Simulation summary

r2SCAN run on In4Ga2AlP7 [R3m, rhombohedral] finished: electron effective mass m* = 0.13 m₀
HSE06 run on Hf3Al [Pm-3n, cubic], keeping the Nb3Al lattice finished: Poisson's ratio (Hill) = 0.326, longitudinal sound speed in the polycrystalline material = 4.792 km/s, shear sound speed (polycrystalline) = 2.437 km/s, Debye temperature derived from elastic moduli = 314.8 K
rev-vdW-DF2 run on ZrRu3N4 [Cmmm, orthorhombic], under 3 GPa pressure finished: electronic density of states near the Fermi level (within about 0.2 eV) = 0.937 states/eV per atom
MS1 run on ZrW2S8 [P-3m1, trigonal] (remark: doubtful: it includes the strain energy of another functional's geometry) finished: E_f = -0.43 eV atom⁻¹
rev-vdW-DF2 run on ordered AlSe0.5S0.5 [P-6m2, hexagonal] finished: E_f = -0.86 eV atom⁻¹
PBEsol run on Pd3Sn4 [C2/m, monoclinic] finished: E_f = -0.51 eV atom⁻¹
MACE-MPA-0 (machine-learned potential) run on Fe5PtPdNi [Amm2] finished: GH = 59.61 GPa, E_Hill = 159.5 GPa, Poisson's ratio (Hill) = 0.338, longitudinal sound speed in the polycrystalline material = 4.872 km/s, shear sound speed (polycrystalline) = 2.410 km/s, Debye temperature derived from elastic moduli = 343.1 K
r2SCANh run on beta-tricalcium dinitride finished: calculated min. direct gap = 1.904 eV [lab value: Ca3N2 (α, anti-bixbyite, Ia-3): band gap = 1.55 eV]
optPBE-vdW run on TiGeO4 [I-4], on the lattice of SiGeO4 finished: onset energy of strong light absorption (abs. coeff. 10/μm) = 4.858 eV, R(589 nm) = 9.683 %, 589 nm refractive index = 1.903, extinction coefficient k at 589 nm = 0.000, 193 nm refractive index = 2.563, extinction coefficient k at 193 nm = 1.038
r2SCAN run on Ag12CuAu [Cmmm, orthorhombic] finished: maximum first-shell Au–neighbour separation r_max = 2.881 Å
AM05 run on Mo2Ga2C [P63/mmc, hexagonal] finished: calculated Eg = 0.00 eV [lab value: band gap = 0 eV (metallic, no gap)]
HSE06 run on Mn3FeCo2Ni6 [Pmm2] finished: calculated Eg = 0.00 eV